Calculated properties

When CdI2-type CoBr₂ is calculated with vdW-DF3-opt2, the volume is 23.2 Å³ per atom.
We ran PBEsol on spinel FeCr₂O₄ and found that its volume is 10.1 Å³ per atom. In the lab, it shows a volume of 10.50 Å³/atom (diffraction).
When double perovskite Ba₂MgWO₆ is calculated with BEEF-vdW, the volume is 13.8 Å³ per atom. Measurements on it find a volume of 13.32 Å³/atom (diffraction).
When alpha-BeSO₄ is calculated with r2SCAN, the volume is 11.6 Å³ per atom. Measurements on it find a volume of 11.59 Å³/atom (diffraction).
We ran HSEsol on orthorhombic strontium tin selenide (Sr₂SnSe₅) in No. 18 and found that its volume is 26.4 Å³ per atom. Experiment gives Sr2SnSe5 (P21212) a volume of 26.77 Å³/atom (293 K, diffraction).
We ran r2SCAN on monoclinic Pb₇O₄(BO₃)Br₃ in No. 15 and found that its volume is 21.8 Å³ per atom. Experiment gives it a volume of 21.17 Å³/atom (293 K, diffraction).
When cubic magnesium nickel carbide (MgNi₃C) in No. 221 is calculated with vdW-DF3-opt2, the volume is 10.9 Å³ per atom.
When monoclinic cesium mercury iodide (Cs₂Hg₃I₈) in No. 8 is calculated with optB88-vdW, the volume is 45.2 Å³ per atom. As measured, it has a volume of 45.23 Å³/atom (294 K, diffraction).
We ran r²SCAN+D4 on orthorhombic GeS in No. 62 and found that its volume is 21.3 Å³ per atom. In the lab, it shows a volume of 20.48 Å³/atom (diffraction).
We ran r²SCAN+U+rVV10 on monoclinic MoOCl₂ in No. 12 and found that its volume is 19.9 Å³ per atom.
We ran PBE+D3 on Heusler Ni2VSn in Fm-3m and found that its volume is 13.3 Å³ per atom. As measured, it has a volume of 13.74 Å³/atom (diffraction).
We ran HSEsol on β-BeI₂ and found that its volume is 34.3 Å³ per atom. As measured, it has a volume of 33.01 Å³/atom (diffraction).
We ran PBE on CoP2 in P21/c and found that its volume is 13.1 Å³ per atom.
We ran HSEsol on USi3 in Pm-3m and found that its volume is 15.9 Å³ per atom. In experiments on USi3 (Pm-3m), the volume is 16.44 Å³/atom (diffraction).
We ran LAK on pseudo-hollandite TlCr₅Se₈ and found that its volume is 22.9 Å³ per atom. When it is measured, the volume is 20.76 Å³/atom (diffraction).
When otavite (CdCO3) in R-3c is calculated with PET-MAD (a learned potential that was trained on r²SCAN), at its own relaxed structure and not DFT's, the volume is 11.5 Å³ per atom. In the lab, CdCO3 (R-3c) shows a volume of 11.39 Å³/atom (diffraction).
When tetragonal mercury indium telluride (HgIn₂Te₄) in No. 121 is calculated with rVV10, the volume is 36.6 Å³ per atom. In the lab, HgIn2Te4 (I-4) shows a volume of 33.81 Å³/atom (diffraction).
When farringtonite (Mg₃(PO₄)₂) is calculated with MACE-MPA-0 (a learned potential that was trained on PBE), at its own relaxed structure and not DFT's, the volume is 12.7 Å³ per atom. When it is measured, the volume is 12.24 Å³/atom (296 K, diffraction).
We ran OFR2 on rock-salt NaBr in No. 225 and found that its volume is 25.2 Å³ per atom. Experiment gives it a volume of 26.65 Å³/atom (305 K, diffraction).
When Sc5Si3 in P63/mcm is calculated with MACE-MPA-0 (a learned potential that was trained on PBE), at its own relaxed structure and not DFT's, the volume is 19.8 Å³ per atom.
We ran MACE-MPA-0 (a learned potential that was trained on PBE), at its own relaxed structure and not DFT's on fluorite-type LaH₂ in No. 225 and found that its volume is 14.8 Å³ per atom. When LaH2 (Fm-3m) is measured, the volume is 15.09 Å³/atom (diffraction).
When Er2CdS4 in Fd-3m is calculated with r²SCAN+rVV10, the volume is 24.5 Å³ per atom. When it is measured, the volume is 24.42 Å³/atom (diffraction).
We ran r²SCAN+rVV10, at 300 K with vibrations on clausthalite (PbSe) and found that its volume is 29.5 Å³ per atom. Measurements on it find a volume of 28.45 Å³/atom (120 K, diffraction).
We ran PBE+D3 on B1 BaSe and found that its volume is 35.6 Å³ per atom. In experiments on it, the volume is 35.94 Å³/atom (diffraction).